| compound | space group | case | functional | remark | volume [Å³/atom] | experiment |
|---|---|---|---|---|---|---|
| ScClBr₂ | C2/m | - | r²SCAN+rVV10 | - | 29.1 | - |
| Zr₃Sn | P6₃/mmc | - | DFT-HSE06 | - | 22.2 | Zr3Sn (Pm-3n): volume 22.31 Å³/atom (diffraction) |
| NaAgTe | Cmme | - | PBEsol+D3(BJ) | doubtful: it relaxed to a cell whose proportions differ from the given one's by over 8% | 27.2 | - |
| TlNbO₃ | R3m | - | DFT-PBEsol | - | 13.5 | - |
| GeSn₂C₃ | P3m1 | - | DFT-PBEsol | - | 14.6 | - |
| Ge₁₃C | I4̄m2 | -2% (001) biaxial strain | DFT-r2SCAN | - | 20.6 | - |
| Mg2Cd2BeTe5 | R3m | - | PET-OMAD-S (machine-learned potential) | - | 31.4 | - |
| TaTiMo₂ | Cmmm | - | DFT-HSE06 | - | 16.2 | - |
| TaGe₂ | P6₂22 | under 10 GPa | DFT-PBEsol | - | 15.0 | TaGe2 (P6222) at ambient pressure: volume 15.79 Å³/atom (diffraction) |
| Sc₄SiGeS₂ | I4̄m2 | - | DFT (LDA) | - | 18.0 | - |
| AgTl₂AsTe₂ | I4̄m2 | - | PET-MAD-S 1.6 (machine-learned potential) | - | 33.7 | - |
| CoAl₄ | R3̄m | - | r²SCAN+rVV10 | - | 14.4 | - |